{"compound": "gamma-TiAl", "space_group": "P4/mmm", "method": "rSCAN", "density of states within about 0.2 eV of the Fermi energy [states/eV per atom]": 0.813, "average band velocity magnitude at EF [10⁵ m/s]": 4.049}
{"compound": "chromous oxide", "space_group": "P4_2/mmc, tetragonal", "system": "+1.6% (001) biaxial strain", "method": "SCAN", "mean atomic volume [Å³/atom]": 12}
{"compound": "Hf3ZrTi2N6", "space_group": "Pm, monoclinic", "method": "DFT (PBE)", "smallest first-neighbour distance of titanium [Å]": 2.170, "maximum distance from Ti to its first-shell neighbors [Å]": 2.259}
{"compound": "TaNb2C3", "space_group": "C2/m, monoclinic", "system": "C2/m configuration, 50% heteroatomic pairs", "method": "DFT (PBE)", "remark": "doubtful: it includes the strain energy of another functional's geometry", "relative energy vs. the C2/m ordering with 44% heteroatomic pairs [meV per atom]": -0.081}
{"compound": "B2Te5", "space_group": "I4/m, tetragonal", "method": "DFT (PBEsol)", "lowest ω_opt(Γ) (< 0 if imaginary) [cm^-1]": 85.20}
{"compound": "InGa5Te6", "system": "freestanding sheet, -2.4% in-plane biaxial strain", "method": "r2SCAN meta-GGA", "ionization energy [eV]": 5.1}
{"compound": "SiO2", "space_group": "P6422", "system": "+0.75% uniaxial strain along [1-100]", "method": "DFT (PBEsol)", "calculated smallest valence-to-conduction band gap at the same k-point [eV]": 5.727, "experiment": "unstrained SiO2 (P42/mnm): optical gap 8.75 eV (single crystal, 290 K, optical absorption threshold)"}
{"compound": "PdSb2", "space_group": "C2/c", "system": "-1.2% biaxial strain in the (001) plane", "method": "DFT (PBEsol)", "length of lattice vector a [Å]": 7.173, "b-axis length [Å]": 6.688, "lattice constant c [Å]": 6.813, "mass density [g/cm^3]": 7.966, "⟨dNN⟩ [Å]": 2.582, "smallest first-neighbour distance of palladium [Å]": 2.582, "experiment": "unstrained PdSb2 (pyrite, Pa-3): density 8.625 g/cm³ (298 K)"}
{"compound": "Al2WMo", "space_group": "C2/m, monoclinic", "method": "rev-vdW-DF2", "density of states within about 0.2 eV of the Fermi energy [states/eV per atom]": 0.519, "average band velocity magnitude at EF [10⁵ m/s]": 6.473}
{"compound": "TiWO5", "space_group": "I4mm, tetragonal", "method": "DFT (PBE)", "remark": "doubtful", "directionally averaged hole effective mass (harmonic mean) [mₑ]": 1.421}
{"compound": "HfZr2GeO8", "space_group": "P-4m2", "method": "DFT-LDA", "calculated smallest valence-to-conduction band gap at the same k-point [eV]": 0.928}
{"compound": "CsCl-type RhMg", "method": "DFT (PBE)", "mass density [g/cm^3]": 6.953, "⟨dNN⟩ [Å]": 2.702, "length of lattice vector a [Å]": 3.120, "⟨dNN⟩ (Mg site, 8-fold coordination) [Å]": 2.702, "experiment": "a = 3.099 Å (CsCl type, 298 K)"}
{"compound": "ZnCuO2", "space_group": "P4/mmm, tetragonal", "system": "in the ZnCdO2 lattice", "method": "DFT-LDA", "electronic DOS g(EF) [states/eV per atom]": 0.442, "average band velocity magnitude at EF [10⁵ m/s]": 4.090, "largest single-site spin moment (m_max) [μ_B]": 0.000}
{"compound": "Lu3MnFe2Sn6", "space_group": "Cmmm", "method": "DFT (PBE)", "length of lattice vector a [Å]": 5.844, "b-axis length [Å]": 19.46, "lattice constant c [Å]": 8.924}
{"compound": "TaHfSi2", "space_group": "P2_1/m, monoclinic", "method": "vdW-DF-cx", "density of states within about 0.2 eV of the Fermi energy [states/eV per atom]": 0.408}
{"compound": "Zr2Rh4AlSb", "space_group": "R-3m", "system": "-1% biaxial strain in the (0001) plane", "method": "r2SCAN meta-GGA", "mean atomic volume [Å³/atom]": 16}
{"compound": "BaSrPb2O6", "space_group": "Imm2, orthorhombic", "system": "+1.5% [100]/[010] shear strain", "method": "WC", "directionally averaged hole effective mass (harmonic mean) [mₑ]": 2.147, "E(ε) − E(0) [meV per atom]": 0.287, "shear component of the stress tensor [GPa]": 0.393}
{"compound": "Ge3Si2C3", "space_group": "P3m1, trigonal", "method": "rev-vdW-DF2", "mean atomic volume [Å³/atom]": 14}
{"compound": "Cd5SeTe4", "space_group": "I-4", "system": "+1.5% uniaxial strain along [110]", "method": "DFT-LDA", "mean atomic volume [Å³/atom]": 32}
{"compound": "Na2ZnO2", "space_group": "P2_1/c, monoclinic", "method": "HSE06 hybrid DFT", "calculated smallest valence-to-conduction band gap at the same k-point [eV]": 2.938}
{"compound": "bct elemental tin", "space_group": "I4/mmm, tetragonal", "method": "PET-MAD-S 1.6 (machine-learned potential)", "incompressibility [GPa]": 48, "experiment": "bulk modulus 56.65 GPa (body-centered tetragonal, high-pressure phase, extrapolated to zero pressure, diamond anvil XRD)"}
{"compound": "8H-ZnS", "space_group": "P63mc", "system": "+1.2% biaxial strain in the (0001) plane", "method": "r2SCAN meta-GGA", "εzz (z normal to the (0001) plane) [%]": -0.648}
{"compound": "Ga2NP", "space_group": "P3m1, trigonal", "system": "-1.5% (0001) biaxial strain", "method": "DFT (PBEsol)", "density of states within about 0.2 eV of the Fermi energy [states/eV per atom]": 0.087, "E(ε) − E(0) [meV per atom]": 5.325, "average in-plane stress (tensile positive) [GPa]": -3.681}
{"compound": "Ti3NiSi8", "space_group": "Pm-3m, cubic", "method": "PET-OMat-S (machine-learned potential)", "isotropic aggregate VP [km s⁻¹]": 6.289, "transverse elastic wave velocity in the polycrystal [km s⁻¹]": 2.845, "Debye temperature (elastic) [K]": 375.6}